Calculated properties

We ran DFT-PBEsol on Rb2PdF3Cl (Amm2, No. 38) (under +4.5% shear between [001] and [010]) (remark: without LO-TO splitting) and found that its ω_max(Γ) is 511 cm-1.
When Mg5SSe4 (Immm, No. 71) (under uniaxial strain of +3.6% in the [010] direction) is calculated with DFT-r2SCAN (remark: without LO-TO splitting), the ω_max(Γ) is 330 cm-1.
When Rb2MgSnSe4 (I-4) is calculated with DFT-PBEsol (remark: without LO-TO splitting), the ω_max(Γ) is 300 cm-1.
We ran DFT-PBEsol on In2CO (R-3m, No. 166) (remark: without LO-TO splitting) and found that its ω_max(Γ) is 527 cm-1.
We ran MACE-MPA-0 (machine-learned potential) on WNi3 (P63/mmc, No. 194) (remark: without LO-TO splitting) and found that its ω_max(Γ) is 230 cm-1.
We ran DFT-PBEsol on SrGeAs2O8 (C2/m, No. 12) (at the lattice parameters of SrGeP2O8) (remark: without LO-TO splitting) and found that its ω_max(Γ) is 932 cm-1.
We ran PET-MAD-S 1.6 (machine-learned potential) on BiAlF6 (R-3) (at 12 GPa) (remark: without LO-TO splitting) and found that its ω_max(Γ) is 641 cm-1.
When BaNiO3 (P63mc) (+2% biaxial strain in the (0001) plane, other dimensions held) is calculated with DFT-r2SCAN (remark: doubtful; without LO-TO splitting), the ω_max(Γ) is 636 cm-1.
When InSbS3 (C2/m, No. 12) (biaxial ε∥ = +0.5%, (100) plane) is calculated with PET-MAD-S 1.6+D3(BJ) (machine-learned potential) (remark: without LO-TO splitting), the ω_max(Γ) is 320 cm-1.
When LaF2I (R-3m) is calculated with PBEsol+D3 (remark: without LO-TO splitting), the ω_max(Γ) is 366 cm-1.
When VMo2CrO6 (R3) (at 8 GPa) is calculated with DFT-PBEsol (remark: without LO-TO splitting), the ω_max(Γ) is 726 cm-1.
When Zn6SeTe5 (Pmm2, No. 25) is calculated with DFT-r2SCAN (remark: without LO-TO splitting), the ω_max(Γ) is 211 cm-1.
We ran DFT-PBEsol on Rb2ZrCl2Br4 (C2/m) (remark: without LO-TO splitting) and found that its ω_max(Γ) is 305 cm-1.
When KTl2TaO4 (Cm) is calculated with DFT-r2SCAN (remark: without LO-TO splitting), the ω_max(Γ) is 847 cm-1.
We ran DFT-r2SCAN on CdPd2Cu (Fm-3m) (on the lattice of ZnPd2Cu) (remark: without LO-TO splitting) and found that its ω_max(Γ) is 243 cm-1.
We ran DFT-r2SCAN on NiAs-type IrSb (remark: without LO-TO splitting) and found that its ω_max(Γ) is 180 cm-1.
When Ni3C (R-3c) (+1% biaxial strain in the (10-10) plane) is calculated with PET-OMAD-S (machine-learned potential) (remark: without LO-TO splitting), the ω_max(Γ) is 704 cm-1.
We ran DFT-PBEsol on CuAlSnSe4 (I-4, No. 82) (biaxial ε∥ = +2%, (001) plane) (remark: without LO-TO splitting) and found that its ω_max(Γ) is 336 cm-1.
We ran PBE0 on NaAlAsH (P63mc) (at 9 GPa) (remark: without LO-TO splitting) and found that its ω_max(Γ) is 1807 cm-1.
We ran DFT-r2SCAN on BaPd2Ag4 (I4/mmm, No. 139) (remark: without LO-TO splitting) and found that its ω_max(Γ) is 175 cm-1.
We ran DFT-PBEsol on TaVTi4Ga2 (I4/mmm, No. 139) (at the lattice parameters of TaVMn4Ga2) (remark: without LO-TO splitting) and found that its ω_max(Γ) is 406 cm-1.
We ran PET-MAD-S 1.6 (machine-learned potential) on Mg3Cd2HgTe6 (P3m1, No. 156) (remark: without LO-TO splitting) and found that its ω_max(Γ) is 280 cm-1.
We ran DFT-PBEsol on dolomite CaMgC2O6 (R-3) (+0.5% uniaxial strain along [0001]) (remark: without LO-TO splitting) and found that its ω_max(Γ) is 1441 cm-1. Experimentally, unstrained CaMgC2O6 (R-3) has a highest zone-centre phonon of 1441 cm⁻¹ (295 K, Raman).
When Cd2Pb2SeS3 (C2, No. 5) (at the lattice parameters of Cd2Hg2SeS3) is calculated with PET-MAD-S 1.6 (machine-learned potential) (remark: without LO-TO splitting), the ω_max(Γ) is 340 cm-1.
We ran DFT-HSE06 on Co2HfSi2 (I4/mmm, No. 139) (under +2.4% shear between [100] and [001]) (remark: without LO-TO splitting) and found that its ω_max(Γ) is 534 cm-1.
When K2MgZrS4 (P2/m, No. 10) is calculated with DFT-r2SCAN (remark: without LO-TO splitting), the ω_max(Γ) is 326 cm-1.
We ran BEEF-vdW on YAgSSe (Cmm2, No. 35) (remark: without LO-TO splitting) and found that its ω_max(Γ) is 281 cm-1.
When NbRuGe (P-6m2, No. 187) is calculated with DFT-PBEsol (remark: without LO-TO splitting), the ω_max(Γ) is 274 cm-1.
We ran DFT-r2SCAN on Li2GeMoN4 (I-4, No. 82) (biaxial ε∥ = -1%, (001) plane) (remark: without LO-TO splitting) and found that its ω_max(Γ) is 928 cm-1.
When MgCd2ZnSe4 (Pm, No. 6) is calculated with PET-MAD-S 1.6 (machine-learned potential) (remark: without LO-TO splitting), the ω_max(Γ) is 280 cm-1.
We ran MACE-MPA-0 (machine-learned potential) on Pb2SnSTeSe (Imm2, No. 44) (remark: without LO-TO splitting) and found that its ω_max(Γ) is 166 cm-1.
When Ag3PS2Te2 (C2, No. 5) is calculated with DFT-r2SCAN (remark: without LO-TO splitting), the ω_max(Γ) is 500 cm-1.